Calculated properties

Q: What does r2SCAN+U give for SrCo₆O₁₁ (P6₃/mmc)?
A: The net magnetization is 0.00 μ_B/atom.

Q: What does PET-MAD, harmonic, on a structure that the potential relaxed and DFT didn't give for Cu₂GaGe (P3m1)?
A: The lowest zone-center optical phonon frequency (MLIP, imaginary shown as negative) is 8 1/cm, the highest Γ-point phonon frequency without LO-TO splitting (machine-learning potential) is 283 1/cm, the phonon ω_min over cell-doubling q (ML potential, < 0 if imaginary) is -48 1/cm, the largest imaginary phonon frequency from a machine-learning potential (given as negative, 0 if none) is -48 1/cm and the highest phonon wavenumber calculated with a machine-learning force field is 287 1/cm.

Q: What does DFT-PBEsol give for TaV2Mo2C3 (I4/mmm)?
A: The theoretical density is 9.38 g/cm^3, the energy above the convex hull of competing phases is 126 meV atom⁻¹ and the total density of states (TDOS) at EF is 0.45 per eV per atom.

Q: What does DFT-r2SCAN give for Ru₆Si (P2₁/m)?
A: The theoretical density is 11.34 g/cm^3, the energy above the convex hull of competing phases is 46 meV atom⁻¹, the cohesive energy is 6.21 eV per atom and the total density of states (TDOS) at EF is 0.68 per eV per atom.

Q: What does r2SCAN+rVV10 give for CuTiSbS4 (P21/m)?
A: The theoretical density is 4.08 g/cm^3, the energy above the convex hull of competing phases is 85 meV atom⁻¹ and the cohesive energy is 4.21 eV per atom.

Q: What does r2SCAN+rVV10 fit to orders, Monte Carlo give for KCrTe₂ (R-3m)?
A: The Curie temperature TC by total-energy mapping is 151 K.

Q: What does DFT-r2SCAN give for the (331) surface of NaFePd₆ (Fm-3m)?
A: The surface energy γ is 1.41 J/m2.

Q: What does DFT-r2SCAN give for Fe6GaGe (P4/mmm)?
A: The net magnetization is 1.90 μ_B/atom.

Task: estimate the r2SCAN with spin-orbit coupling in second variation result for TaFe₃ (Cmcm).
Answer: orbital moment mL of the most magnetic atom calculated with r²SCAN 0.061 μ_B

Task: estimate the r2SCAN+rVV10 result for LaTaON₂ (Ima2).
Answer: theoretical density 9.19 g/cm^3, energy above the convex hull of competing phases 42 meV atom⁻¹ and cohesive energy 7.28 eV per atom

Task: estimate the r2SCAN+rVV10 result for NH₄Cu₂F₅·NH₃ (Cc).
Answer: volume 9.0 Å³ per atom

Task: estimate the r2SCAN+DMFT at 600 K result for Li4Ni3Sn3Nb2O16 (Cm).
Answer: smaller of the magnetic-ion shares of the valence and conduction band edge states in DMFT, taken as 0 when no gap exists or a wide band sets it 1 %

Q: What does r2SCANh give for zinc-blende AlP (F-43m)?
A: The calculated Eg (direct) is 4.44 eV, the theoretical density is 2.35 g/cm^3 and the energy above the convex hull of competing phases is -607 meV atom⁻¹.
Experimentally, it has a smallest direct gap of 3.62 eV (zincblende, 298 K) and a density of 2.401 g/cm³ (zincblende).

Q: What does DFT-r2SCAN give for Hf2TaC2N (P4/nmm)?
A: The volume is 11.7 Å³ per atom.

Q: What does r2SCAN+rVV10 give for SmPtGeBr₇ (P2₁/m)?
A: The volume is 31.3 Å³ per atom.

Q: What does GW (G0W0@HSE06) give for SrGa₂GeSiO₈ (P2₁/c) (start: HSE06)?
A: The calculated band gap is 7.29 eV.

Task: estimate the DFT-PBEsol result for the (210) surface of Mn₂NbAl (Fm-3m).
Answer: surface energy γ 2.79 J/m2

Task: estimate the DFT-r2SCAN result for V₂PdAu₂ (C2/m).
Answer: formation energy -0.13 eV per atom

Q: What does Boltzmann equation in r2SCAN give for Cs4SnGe8 (Cm) (temperature: 300)?
A: The mean relative phonon linewidth at room temperature (BTE, r2SCAN) is 8.44 %.

Task: estimate the DFT-r2SCAN result for the (210) surface of MnGaSi (Pnma) (no spin).
Answer: work function φ 4.33 eV

Q: What does r2SCAN+U+rVV10 give for delafossite CuFeO₂ (R-3m)?
A: The maximum magnetic moment on an individual atom is 3.98 μ_B, the magnetization is 0.00 T and the energy advantage of parallel spin alignment over the best alternative arrangement is -10 meV per magnetic atom.
Experiment gives CuFeO2 (R-3m) an ordered moment of 4.4 μB (delafosite, for Fe) and a saturation moment per atom of 1.25 μB (delafossite, rhombohedral, powder, in a saturating field, 8 K, pulsed-field magnetization).

Q: What does r2SCAN, at 300 K with vibrations give for LuZn₁₁ (Pm-3m)?
A: The mean atomic volume at room temperature (r²SCAN, lattice vibrations included) is 15.51 Å³ per atom.

Task: estimate the DFT-r2SCAN result for CuRuO₃ (P-1).
Answer: maximum magnetic moment on an individual atom 0.64 μ_B, magnetization 0.00 T, absolute value of the spin polarization at EF 0.00 % and energy advantage of parallel spin alignment over the best alternative arrangement -41 meV per magnetic atom

Q: What does DFT-r2SCAN give for Mg₃RuO₅ (Cmc2₁)?
A: The formation energy is -2.29 eV per atom.

Q: What does r2SCAN+U give for Li₂Ni₅MnO₈ (Immm)?
A: The formation energy is -1.57 eV per atom.

Task: estimate the r2SCAN+U result for SnV₂O₅ (C2/c).
Answer: formation energy -2.29 eV per atom

Task: estimate the DFT-r2SCAN result for Ga₄ZrO₈ (R-3m).
Answer: theoretical density 5.73 g/cm^3 and cohesive energy 5.26 eV per atom

Task: estimate the DFT-r2SCAN result for AgCuAl2S4 (Pc).
Answer: incompressibility 78 GPa

Task: estimate the DFT-r2SCAN result for V8Ru16ZnGe7 (Fm-3m).
Answer: volume 13.3 Å³ per atom

Q: What does r2SCAN+rVV10 give for Pb2F3 (Pm)?
A: The calculated band gap is 0.00 eV.

Task: estimate the r2SCAN+U result for orthorhombic FeGaO₃ (Pna2₁).
Answer: volume 10.5 Å³ per atom

Q: What does DFT-r2SCAN give for Pd₂AuGaO₅ (C2/m)?
A: The volume is 12.3 Å³ per atom.